Calculated properties

crystal & space group & system & method & remark & average volume per atom [Å^3/atom] & measured \\
\hline
Sr4Ir4AlSnSi2 & I4mm & - & HSE06 & - & 24.1 & - \\
trigonal Al2C2Sr & P-3m1 & - & LDA & - & 13.6 & - \\
monoclinic rhodium bromide & C2/m & under 4 GPa & HSE06+D3 & - & 23.2 & - \\
tetragonal Ir3Zn & P4/mmm & - & HSE06 & - & 14.0 & - \\
KTaAs2 & I-42d & +1.6% biaxial strain in the (001) plane & HSE06 & - & 34.4 & - \\
orthorhombic AuCNO & Cmcm & - & r2SCAN & doubtful: two programs disagree under PBEsol & 16.1 & - \\
TaTi2AlB & P4/mmm & - & PBEsol & - & 15.3 & - \\
MgCd2WN4 & I-42m & - & r2SCAN & - & 14.5 & - \\
cubic C3GeSi4 & P-43m & - & PET-MAD-S 1.6 (machine-learned potential) & - & 12.5 & - \\
trigonal C3Mo3Ta2V & P3m1 & - & PET-OMAD-S (machine-learned potential) & - & 12.4 & - \\
trigonal LiNi9Pd2 & P-3m1 & - & r2SCAN & - & 11.4 & - \\
tetragonal Al2VZr & P4/mmm & - & LDA & - & 15.8 & - \\
tetragonal AgAl6La & P4/mmm & - & PBEsol & - & 20.0 & - \\
monoclinic ordered BaRhSi1.5Ge1.5 & C2 & -2.25% uniaxial strain parallel to [001] & BEEF-vdW & - & 20.6 & - \\
orthorhombic AsNbP2Ta2 & Amm2 & -3% uniaxial strain parallel to [001] & LDA & - & 15.5 & - \\
rhombohedral lithium niobite & R3m & - & MACE-MPA-0 (machine-learned potential) & - & 10.2 & LiNbO2 (P63/mmc): volume 9.66 Å³/atom (diffraction) \\
rhombohedral strontium orthovanadate & R-3m & - & revPBE0 & - & 14.4 & volume 14.10 Å³/atom (diffraction) \\
tetragonal C2CoSc & P4/nmm & - & r2SCAN & - & 10.0 & - \\
2H-tungsten(IV) telluride & - & - & r²SCAN+rVV10 & - & 25.8 & - \\
IrCo & Fddd & - & PET-OMat-S (machine-learned potential) & - & 12.6 & - \\
Cd4Zn2SeS3Te2 & C2 & - & PBEsol & - & 26.1 & - \\
monoclinic O9PbSn4 & C2 & - & MACE-MPA-0 (machine-learned potential) & - & 16.1 & - \\
tetragonal Au2LaTiZn & I-4m2 & - & OFR2 & - & 20.6 & - \\
tetragonal Au2PtZn3 & P4/mmm & - & LDA & - & 14.5 & - \\
rhombohedral F6PbZn & R-3 & +2% uniaxial strain parallel to [1-100] & PBE0+SOC & - & 15.3 & unstrained F6PbZn (R-3): volume 13.86 Å³/atom (diffraction) \\
monoclinic AgGaMgSe3 & Cm & - & PBEsol & - & 25.0 & - \\
rhombohedral ordered Hg0.5Zn0.5Se & R3m & - & LAK & - & 27.4 & - \\
zinc-blende GaN & F-43m & +1% biaxial strain in the (110) plane & PBEsol & - & 11.6 & unstrained GaN (P63mc): volume 11.52 Å³/atom (diffraction) \\
InAlSSe & Pm & - & PET-MAD-S 1.6+D3(BJ) (machine-learned potential) & - & 25.5 & - \\
Sc6As3TeSe2 & C2/m & - & HSE03 & - & 21.2 & - \\
orthorhombic palladium ditelluride & Pnnm & - & r2SCAN & - & 25.9 & PdTe2 (P-3m1): volume 23.90 Å³/atom (113 K, diffraction) \\
hexagonal GaHfPt2 & P63/mmc & biaxially strained by +1.5% in the (11-20) plane & HISS & - & 17.1 & - \\